Calculated properties

MACE-MPA-0 (machine-learned potential) gives SnSiO₄ in #46 a formation enthalpy of -2.16 eV/atom.
r2SCAN predicts that In8N7P in Cm has a formation enthalpy of -0.05 eV/atom.
LDA gives VWS₃Se in #156 (remark: doubtful: it includes the strain energy of another functional's geometry) a formation enthalpy of -0.97 eV/atom.
PBE gives ScAgC₂ in #129 a formation enthalpy of 0.16 eV/atom.
MACE-MPA-0 (machine-learned potential) predicts that MgLu₂O₄ in #139 has a formation enthalpy of -3.22 eV/atom.
PBE predicts that Ti₂Ga in #194 has a formation enthalpy of -0.40 eV/atom. In experiments on it, the formation enthalpy is -117 kJ/mol (give or take 0.015, by high-temperature direct synthesis calorimetry).
RPBE predicts that HfMoN₂ in #164 has a formation enthalpy of -0.87 eV/atom.
revPBE gives In₅PAs₃Sb in #8 (remark: doubtful: it includes the strain energy of another functional's geometry) a formation enthalpy of -0.22 eV/atom.